| Formula | Symmetry | Case | Functional | Remark | Result | experimental value |
|---|---|---|---|---|---|---|
| trigonal barium silicide | #164 | - | MACE-MPA-0 (machine-learned potential) | - | cell volume per atom 25.7 Å³/atom | volume = 25.20 Å³/atom (diffraction) |
| MgInZr₈Ag₂ | #139 | - | MACE-MPA-0 (machine-learned potential) | - | cell volume per atom 22.0 Å³/atom | - |
| PtPd₂ | #164 | (0001) plane strained biaxially by +3% | EAM (force field) | - | softest optical mode frequency at q = 0 (negative if unstable) 69.47 cm-1 | - |
| VPt | #123 | - | MEAM (force field) | - | cell volume per atom 14.0 Å³/atom | volume = 14.08 Å³/atom (diffraction) |
| Sr₂CuO₂F₂ | #139 | - | HSE06 | - | ΔEf -2.68 eV per atom | - |
| lithium gallium disulfide (LiGaS₂) | #115 | - | r2SCAN | doubtful | direction-averaged hole mass mh (harmonic mean) 0.714 mₑ | - |
| Cr₃Co | #47 | - | r2SCAN | - | ΔEf 0.51 eV per atom | - |
| VNb3C2N2 | P4/mmm | - | HSE06 | without LO-TO splitting | top zone-centre optical mode 659 cm-1 | - |
| CoGa2 | P4/mmm | - | PBEsol | - | polycrystalline transverse sound velocity 3.096 km/s; ΘD (elastic) 420.8 K | - |
| LiHfRhPb | F-43m | - | HSE06 | - | calculated band-gap energy 1.58 eV | - |
| Eu₄Sb₂O | #139 | - | PBEsol | - | ΔEf -1.67 eV per atom | - |
| BaSnZnSb2 | Cmc21 | - | r2SCAN | - | density of states N(E) averaged over approximately EF ± 0.2 eV 0.084 states/eV per atom | - |
| Pt₃Ag | #65 | - | PET-OMat-S (machine-learned potential) | without LO-TO splitting | top zone-centre optical mode 201 cm-1 | - |
| SnIn₄S₇ | #164 | - | rVV10 | - | softest optical mode frequency at q = 0 (negative if unstable) -95.77 cm-1 | - |
| MgPt2In | I4/mmm | - | optB88-vdW | - | cell volume per atom 17.0 Å³/atom | - |
| Bi₂InSe₄Cl | #12 | - | r2SCAN | doubtful: it relaxed to a cell whose proportions differ from the given one's by over 8% | effective mass of electrons 0.28 mₑ | - |
| BaSrCu₂As₂ | #164 | lattice parameters set to BaSrPt₂As₂ values | optB88-vdW | - | density of states N(E) averaged over approximately EF ± 0.2 eV 0.161 states/eV per atom | - |
| Al₅N₂P₃ | #160 | - | HSE03 | - | polycrystalline transverse sound velocity 4.726 km/s; ΘD (elastic) 620.5 K | - |
| NbRh2Sn | I4/mmm | - | PBEsol | - | calculated band-gap energy 0.00 eV | - |
| CaLaCoGa | F-43m | - | PET-OMat-S (machine-learned potential) | not the ground state; without LO-TO splitting | top zone-centre optical mode 182 cm-1 | - |
| BaSr₅Si₂O₁₀ | #42 | (001) plane strained biaxially by -2.4% | HISS+SOC | - | calculated band-gap energy 6.12 eV | - |
| V₂Pt₃Ir₃ | #187 | - | LDA (VWN) | - | density of states N(E) averaged over approximately EF ± 0.2 eV 0.817 states/eV per atom | - |
| GaBiS₂ | #13 | - | OFR2 | - | cell volume per atom 22.2 Å³/atom | - |
| Ga₂AlBP₄ | #160 | - | r2SCAN | doubtful | static k value 10.7 | - |